DFT results

Cu1 Ir2 (I4/mcm), (101)-oriented surface, 7.1 Å thick; DFT (PBEsol); mean distance to the nearest neighbour 2.487 Å; distance between the film's outermost nuclei 6.375 Å; shortest distance between two atoms 2.432 Å
Mo3 W2 (C2/m), (100)-oriented surface, 6.4 Å thick; PET-OMat-S (machine-learned potential); surface energy 3.04 J/m2
Ta2C (R-3m); r²SCAN+SOC; density of states within about 0.2 eV of the Fermi level 0.462 states/eV per atom; mean Fermi velocity 3.566 10⁵ m/s
Li2 O5 Si2 (P2), B_Si, substitution level 1/8; HSE06@PBE; calculated widest gap near the Fermi level 5.108 eV; calculated gap between filled and empty levels 1.873 eV; net spin moment of the cell 1 μB; largest spin moment on one atom 0.333 μB
O6 Sr2 Ti1 Zr1 (I4/m), (100)-oriented surface, 5.6 Å thick; rigid-ion Morse (force field); surface energy 1.52 J/m2
Ca1 Mg1 Se8 Sn2 Zn2 (C2); PET-MAD-S 1.6 (machine-learned potential); volume 28.7 Å³/atom
Sc, (111) slab, ~8 Å thick, outermost Sc replaced by Ti; r2SCAN meta-GGA; net magnetic moment 1.71 μB/atom
SiGe5N8 (R-3m); DFT (PBEsol); hole mass (harmonic mean over directions) 0.748 m_e; energy of mixing from Si3N4 and Ge3N4 in the Fd-3m structure -0.468 meV/atom
Ba2CuO2Br (R-3m), neutral O vacancy, 24-atom cell, from the pure elements; DFT (PBEsol); formation energy 4.94 eV
thenardite (Na2SO4) (Fddd), (001) surface, 6.2 Å film; PET-OMat-S (machine-learned potential); surface energy 0.31 J/m2
ferroelectric orthorhombic ZrO2; PET-OMAD-S (machine-learned potential); volume 11.2 Å³/atom; vs experiment: volume 11.28 Å³/atom (diffraction)
fluorite-type CoSi2, (111)-oriented surface, 6.2 Å thick; DFT (PBEsol); density of states within about 0.2 eV of the Fermi level 0.567 states/eV per atom